Simulation summary

CuIn₂ (R3̄m) was studied in DFT-r2SCAN, where its volume equals 21.2 Å³/atom.
Within MS-B86bl, Sn₂C (I4̄m2) is found to have a volume of 22.0 Å³/atom.
Within SevenNet-l3i5 (machine-learned potential), Mg2Co3Ga (R-3m) is found to have a volume of 14.0 Å³/atom.
Within DFT-r2SCAN, Ti₂Se (P6₃/mmc) ((0001) in-plane biaxial strain of -2.4%) is found to have a volume of 16.9 Å³/atom. When unstrained Ti2Se (Pnnm) is measured, the volume is 16.46 Å³/atom (diffraction).
Within DFT-PBEsol, LaZnCu4 (F-43m) is found to have a volume of 15.2 Å³/atom.
Mg₂CdZnS₄ (Cm) was studied in DFT-PBEsol, where its volume equals 22.2 Å³/atom.
Al₄NPAs₂ (P4̄2m) ((001) in-plane biaxial strain of -2%) was studied in GFN1-xTB (tight binding), where its volume equals 18.5 Å³/atom.
CdSb₂ (I4₁22) was studied in DFT-PBEsol, where its volume equals 30.6 Å³/atom.